Calculated properties

* scheelite-type lutetium arsenate: optB86b-vdW V/N 11 Å³/atom [experimental value: LuAsO4 (I41/amd): volume = 12.53 Å³/atom (diffraction)]
* Pb5SSe3Te (R3m): PBE0-1/3 V/N 30 Å³/atom
* Mn2As5P3 (P1): HSE06 V/N 16 Å³/atom
* rhombohedral ZnRb4Sb2 (R-3m): GGA-PBEsol V/N 46 Å³/atom
* Ti2Mo (Fmmm): PET-OMat-S (machine-learned potential) V/N 17 Å³/atom
* Cr3Si-type V3Ge: LDA V/N 13 Å³/atom [experimental value: volume = 13.61 Å³/atom (diffraction)]
* Al2SSeTe (Cm): GGA-PBEsol V/N 26 Å³/atom
* SrZnIn2Sn (I4mm): r²SCAN V/N 27 Å³/atom
* cubic Ba2ZnWO6 (barium zinc tungstate) (Fm-3m), biaxial ε_∥ = +3.6%, (110) plane: HSE06 V/N 14 Å³/atom [experimental value: unstrained Ba2ZnWO6 (Fm-3m): volume = 13.37 Å³/atom (diffraction)]
* orthorhombic Rh3Ru3MoW (Amm2): GGA-PBEsol V/N 14 Å³/atom
* tetragonal GaIrZr4 (I422): GGA-PBEsol V/N 19 Å³/atom
* Ge2O3 (R-3): r2SCAN+rVV10 V/N 13 Å³/atom
* tetragonal ordered Ta0.5Nb0.5Ru2Rh (P4/mmm): PET-OMat-S (machine-learned potential) V/N 15 Å³/atom
* tetragonal Al2AsBi (I-42d): PET-MAD-S 1.6 (machine-learned potential) V/N 27 Å³/atom
* trigonal AlGaNP (P3m1), P = 1.5 GPa: PET-OMat-S (machine-learned potential) V/N 16 Å³/atom
* tetragonal AuPt5 (P4/mmm), P = 10 GPa: TPSS V/N 15 Å³/atom
* rhombohedral AlSiSe (R-3m): optB88-vdW V/N 24 Å³/atom
* orthorhombic Mg2GeO4 (magnesium orthogermanate) (Imma): r2SCAN+SOC V/N 10 Å³/atom [experimental value: Mg2GeO4 (Fd-3m): volume = 10.01 Å³/atom (diffraction)]
* Mn2CoSn (F-43m), -1.2% uniaxial strain along [111]: r²SCAN V/N 15 Å³/atom
* tetragonal Ag5MgSr (I-4m2), ε_[001] = -0.75%, uniaxial: HSE06 V/N 21 Å³/atom
* BP (P42/mnm): BLYP V/N 13 Å³/atom [experimental value: BP (F-43m): volume = 11.77 Å³/atom (diffraction)]
* rhombohedral MoW4Ta2 (R-3m), ε_[0001] = -0.8%, uniaxial: BEEF-vdW V/N 17 Å³/atom
* hexagonal Ta3MgB8 (P6/mmm): SevenNet-0 (machine-learned potential) V/N 9 Å³/atom
* tetragonal Pt3W2Nb (P4/mmm): r²SCAN V/N 16 Å³/atom